Q: What does r²SCAN+rVV10 give for Cs3AgSe2 [R-3c]?
A: The volume is 43.7 A^3/atom.

Task: estimate the r2SCAN meta-GGA result for ZnErRbSe3 [Cmcm, No. 63].
Answer: volume 28.4 A^3/atom

Q: What does r2SCAN meta-GGA give for Sc5BS4 [I4/m]?
A: The volume is 17.3 A^3/atom.

Task: estimate the r2SCAN meta-GGA result for Al2Ni6Lu3 [Im-3m, No. 229].
Answer: volume 15.2 A^3/atom

Task: estimate the r2SCAN meta-GGA result for Hf2CN [P4/mmm].
Answer: volume 12.0 A^3/atom

Q: What does r2SCAN meta-GGA give for GaSc2As [Cmcm, No. 63]?
A: The volume is 20.4 A^3/atom.

Task: estimate the r2SCAN meta-GGA result for MgRh6As4 [P-6m2].
Answer: volume 15.2 A^3/atom
Experimentally, it has a volume of 15.03 Å³/atom (diffraction).

Q: What does r2SCAN meta-GGA give for Y2SbSe [R-3m, No. 166]?
A: The volume is 26.9 A^3/atom.